* B2 IrLu [Pm3̄m, No. 221]: r²SCAN0 lattice constant a 3.333 Å [experiment: a = 3.33 Å (CsCl type)]
* lead hexaferrite (PbFe₁₂O₁₉) [P6₃/mmc, No. 194]: B3LYP calculated band gap 2.8 eV [experiment: band gap = 2.3 eV (n-type electrode)]
* C15 Ir₂Gd: r²SCAN+D4 spin moment of Gd 7.11 μB
* gamma-germanium(IV) nitride [Fd3̄m, No. 227]: HSEsol formation energy -0.1 eV per atom [experiment: Ge3N4 (phase not stated): formation enthalpy = -61.9 kJ/mol (298 K)]
* LaRu4P12 [Im-3]: BLYP net magnetic moment 0.0 μB per atom
* Ga₃Ce₃Ge₂O₁₀S₃ [P6̄2c, No. 190]: vdW-DF2 formation energy -2.3 eV per atom
* MAX-phase AlTi₂N: HSE06 lattice constant a 2.961 Å, lattice constant c 13.566 Å [experiment: a = 2.994 Å (hexagonal H phase)]
* vysotskite (palladium(II) sulfide) [P4₂/m, No. 84]: PBE+D3 volume 17 Å³ per atom [experiment: volume = 17.08 Å³/atom (diffraction)]